Simulation summary

Formula & Symmetry & System & Theory & Remark & Result & experiment \\
\hline
wurtzite cadmium sulphide & - & (0001) biaxial strain, ε = -1.2% & PBEsol & - & a-axis length 4.080 angstrom; lattice constant c 6.797 angstrom; density 4.896 g/cm^3; nearest-neighbor distance averaged over all atoms 2.514 angstrom; minimum first-shell distance around Cd 2.514 angstrom; d_max from Cd to its first coordination shell 2.522 angstrom & unstrained CdS (greenockite, hexagonal, P63mc): density = 4.82 g/cm³; unstrained CdS (hexagonal, P63mc): a = 4.136, c = 6.714 Å (300 K) \\
monoclinic sodium hydroxide & #11 & (010) biaxial strain, ε = +0.75% & PBE & - & average electron effective mass 0.48 m0 & - \\
CdZn4S4Se & #160 & +4.5% shear deformation between [1-100] and [0001] & PET-OMat-S (machine-learned potential) & - & strain energy 3.304 meV per atom; shear stress component 1.033 GPa & - \\
Mg3ZnSe4 & #65 & - & r2SCAN & without LO-TO splitting & highest-frequency Γ mode without LO–TO splitting 321 cm-1 & - \\
AlInB2Sb4 & #115 & - & PBE & - & DOS near E_F (about ±0.4 eV) 0.137 states/eV per atom & - \\
Al5PAs4 & #160 & - & LDA & - & theoretical direct band gap 1.939 eV & - \\
KLiTa2O6 & #146 & under 9 GPa & PBEsol & doubtful & average electron effective mass 0.78 m0 & - \\
Mg3Pd3As4 & P-43m & - & PET-OMat-S (machine-learned potential) & - & E_form -0.31 eV per atom & - \\
Ta & Im-3m & - & AM05 & - & DOS near E_F (about ±0.2 eV) 1.280 states/eV per atom; average electron speed at the Fermi level 6.231 10⁵ m/s; G_VRH 74.37 GPa; Young's modulus E in the Hill approximation 199.8 GPa; c11 299.4 GPa; c12 169.1 GPa & shear modulus = 69.2 GPa (bcc), Young's modulus = 185 GPa (bcc), C11 = 261 GPa (bcc, single crystal, 300 K, adiabatic), C12 = 158 GPa (bcc, single crystal) \\
scandium tantalate (ScTaO4) & #115 & - & PBEsol & - & hole effective mass (harmonic mean over directions) 1.185 m0 & - \\
tetragonal TiRh & - & (001) biaxial strain, ε = +3.6% & PBE & - & atomic volume 15.2 Å³ per atom & unstrained TiRh (P4/mmm): volume = 14.95 Å³/atom (diffraction) \\
TiPdSi2 & #26 & under uniaxial strain of -2.4% in the [001] direction & r2SCAN & - & theoretical band gap 0.00 eV & - \\
Nb3AsP2 & #8 & Cm ordered phase, 50% dissimilar pairs & PET-OMAD-S (machine-learned potential) & - & atomic volume 16.1 Å³ per atom & - \\
Ga2Al2As3Bi & #6 & - & RPBE & - & atomic volume 27.0 Å³ per atom & - \\
PtCuAl & #216 & - & PBE & - & E_form -0.28 eV per atom & - \\
ZrMoN2 & #12 & - & PET-MAD-S 1.6 (machine-learned potential) & - & atomic volume 11.4 Å³ per atom & - \\
chalcopyrite MgSiP2 & I-42d & - & PBE & - & theoretical band gap 1.38 eV & band gap = 2.34 eV (chalcopyrite, UV-vis-NIR transmittance) \\
P & Cmce & +1% biaxial strain in the (010) plane, other dimensions held & PBE+D3(BJ) & - & frequency of the lowest Γ-point optical mode (negative values denote imaginary frequencies) 92.66 cm-1 & - \\
AlGaP2 & #156 & (0001) biaxial strain, ε = -2% & PBE+D4 & - & hole effective mass (harmonic mean over directions) 0.322 m0 & - \\
AgNiF4 & #65 & - & PBE & - & theoretical band gap 0.00 eV & - \\
Tl3BiCl6 & #225 & - & LDA & - & E_form -0.97 eV per atom & - \\
α-magnesium metal & - & (10-10) biaxial strain, ε = +3% & PBE+D3(BJ) & - & theoretical band gap 0.00 eV & unstrained Mg (P63/mmc): band gap = 0 eV (a metal, no gap) \\
Mg3SeTe2 & #44 & - & PBEsol+D3(BJ) & - & theoretical band gap 2.05 eV & - \\
PdNiSi2 & P4mm & at 3 GPa & PET-MAD-S 1.6 (machine-learned potential) & without LO-TO splitting & highest-frequency Γ mode without LO–TO splitting 406 cm-1 & - \\